GGA-PBE gives ZnMn₂Te₄ (Fd3̄m) ((111) plane strained biaxially by +1.5%) a density of states within about 0.4 eV of the Fermi energy of 0.466 states/eV per atom, an electron spin polarization in an energy window around EF of 48.18 %, a max. atomic spin moment ms of 3.720 Bohr magnetons, a ΔE vs. the undeformed cell of 2.730 meV atom⁻¹ and a ⟨σ∥⟩ (tension positive) of 1.201 GPa. GGA-PBE gives Mg₄PCl₅ (P6̄2m) an average volume per atom of 25 Å³ per atom. Experimentally, HfO2 (monoclinic, P21/c) has a formation enthalpy of -1144.7 kJ/mol, or -3.9547 eV/atom (298 K). GGA-PBEsol gives rutile HfO2 (P42/mnm) a ΔHf of -3.6 eV/atom. GGA-PBEsol predicts that Pb₂HfTiO₆ (Pmm2) has a ΔHf of -2.5 eV/atom. Measurements on unstrained Sr4Bi3 (I-43d) find a volume of 36.81 Å³/atom (diffraction). GGA-PBE gives Sr4Bi3 (I-43d) (-1.2% uniaxial strain along [111]) an average volume per atom of 38 Å³ per atom. GGA-PBEsol gives SnGe₃SSe₃ (Pmm2) (+1.5% uniaxial deformation along [001]) a length of lattice vector a of 3.904 Å, a unit cell dimension b of 5.635 Å, a c lattice constant of 8.186 Å, a crystal density of 5.584 g cm⁻³, a mean NN distance of 2.660 Å and a distance from selenium to the closest atom in its first coordination shell of 2.624 Å. PET-OMat-S (machine-learned potential) predicts that Hf₃ZrN₂ (Amm2) (remark: without LO-TO splitting) has a highest phonon wavenumber at q = 0 (without LO–TO splitting) of 508 cm^-1. GGA-PBEsol gives TaNbAl₆ (Cmmm) ((010) plane strained biaxially by -1.5%) a longest Al bond length in the first coordination shell of 2.856 Å and an out-of-plane strain normal to (010) of 0.554 %. GGA-PBEsol predicts that chalcopyrite CdSiAs2 (I-42d) has a lowest zone-center optical phonon frequency (negative if imaginary) of 44.87 cm^-1. rev-vdW-DF2 gives delta3-MoN ((0001) plane strained biaxially by +1%) a density of states within about 0.4 eV of the Fermi energy of 0.388 states/eV per atom. SevenNet-0 (machine-learned potential) predicts that Ba2HfPbO6 (P4/mmm) has an average volume per atom of 16 Å³ per atom. Experimentally, Pd (Fm-3m) has a volume of 14.75 Å³/atom (diffraction). r²SCAN gives Pd an average volume per atom of 15 Å³ per atom. GGA-PBE predicts that SnSi₅C₆ (P3m1) ((0001) plane strained biaxially by +2.25%) has a length of lattice vector a of 3.248 Å, a c lattice constant of 15.61 Å, a crystal density of 3.858 g cm⁻³, a mean NN distance of 1.914 Å, a distance from carbon to the closest atom in its first coordination shell of 1.863 Å and a longest C bond length in the first coordination shell of 2.080 Å. GGA-PBEsol gives GeTeO₄ (Cmmm) (under 10 GPa pressure) an average volume per atom of 11 Å³ per atom. DFT-LDA gives YSc₂Ga₂N₅ (Imm2) (-1.6% uniaxial deformation along [001]) an average volume per atom of 11 Å³ per atom. r²SCAN predicts that SrI₂ (Fm3̄m) has a me* of 0.52 m₀. GGA-PBEsol predicts that Fe₂CoPd₅ (P4/mmm) ((100) plane strained biaxially by -0.75%) has an average volume per atom of 13 Å³ per atom. GGA-PBEsol gives Co₆PtMn (P4/mmm) a ΔHf of 0.0 eV/atom. DFT-LDA gives MgRh6P4 (P-6m2) (+1% biaxial strain in the (0001) plane) a density of states within about 0.4 eV of the Fermi energy of 0.455 states/eV per atom. PET-OMat-S (machine-learned potential) predicts that Ni₂AgAl (Fm3̄m) (in the unit cell of Ni₂GaAl) (remark: without LO-TO splitting) has a highest phonon wavenumber at q = 0 (without LO–TO splitting) of 308 cm^-1. BLYP gives Co₆PtNi (P6̄m2) a density of states within about 0.2 eV of the Fermi energy of 0.693 states/eV per atom, an electron spin polarization in an energy window around EF of -52.80 % and a max. atomic spin moment ms of 1.660 Bohr magnetons. SCAN gives BiTaSe₄ (Cm) a density of states within about 0.2 eV of the Fermi energy of 0.178 states/eV per atom. GGA-PBE predicts that BiSbN₂Cl₂ (Cmmm) (under 3 GPa pressure) (remark: doubtful) has a density of states within about 0.2 eV of the Fermi energy of 0.253 states/eV per atom. DFT-LDA predicts that 4H-SiC (P6₃mc) ((0001) plane strained biaxially by +1.5%) has a ΔE vs. the undeformed cell of 8.461 meV atom⁻¹ and a ⟨σ∥⟩ (tension positive) of 8.668 GPa.